r²SCAN+rVV10 gives GeS₂ [P4₂/nmc] (temp. 300 K) a κph ∥ a of 37 W m⁻¹ K⁻¹, a κ_lat (b axis) of 37 W m⁻¹ K⁻¹ and a c-axis lattice thermal conductivity of 1.3 W m⁻¹ K⁻¹.
r2SCAN meta-GGA gives Sr2Mn2O4Se [Pnma] (at 300 K) a lattice thermal conductivity κL of 3.1 W m⁻¹ K⁻¹, a lattice thermal conductivity κ_pure of isotopically pure material of 3.2 W m⁻¹ K⁻¹, a phonon thermal conductivity for a grain size of 100 nm of 2.3 W m⁻¹ K⁻¹, a lattice thermal diffusivity αL of 1.6 mm²/s, an isochoric volumetric heat capacity of 2.00 MJ/(m³ K) and a heat-capacity-weighted relative anharmonic linewidth (% of phonon frequency) of 1.6.
Measurements on TiS3 (P21/m) find a thermal conductivity of 3.7 W/(m K) (polycrystal, 95% dense, 325 K, laser flash diffusivity) and a thermal conductivity of 3.5 W/(m K) (polycrystal, 95% dense, laser flash diffusivity from 323 K). r²SCAN+rVV10 gives TiS₃ [P2₁/m] (temp. 300 K) a κph ∥ a of 7.7 W m⁻¹ K⁻¹, a κ_lat (b axis) of 16 W m⁻¹ K⁻¹ and a c-axis lattice thermal conductivity of 1.8 W m⁻¹ K⁻¹.
r²SCAN+rVV10 predicts that Ba₂GaAsO [P2₁/m] (temp. 600 K) has a lattice thermal conductivity κL of 0.83 W m⁻¹ K⁻¹, a lattice thermal conductivity κ_pure of isotopically pure material of 0.83 W m⁻¹ K⁻¹, a phonon thermal conductivity for a grain size of 100 nm of 0.73 W m⁻¹ K⁻¹, a lattice thermal diffusivity αL of 0.54 mm²/s, an isochoric volumetric heat capacity of 1.52 MJ/(m³ K) and a heat-capacity-weighted relative anharmonic linewidth (% of phonon frequency) of 6.4.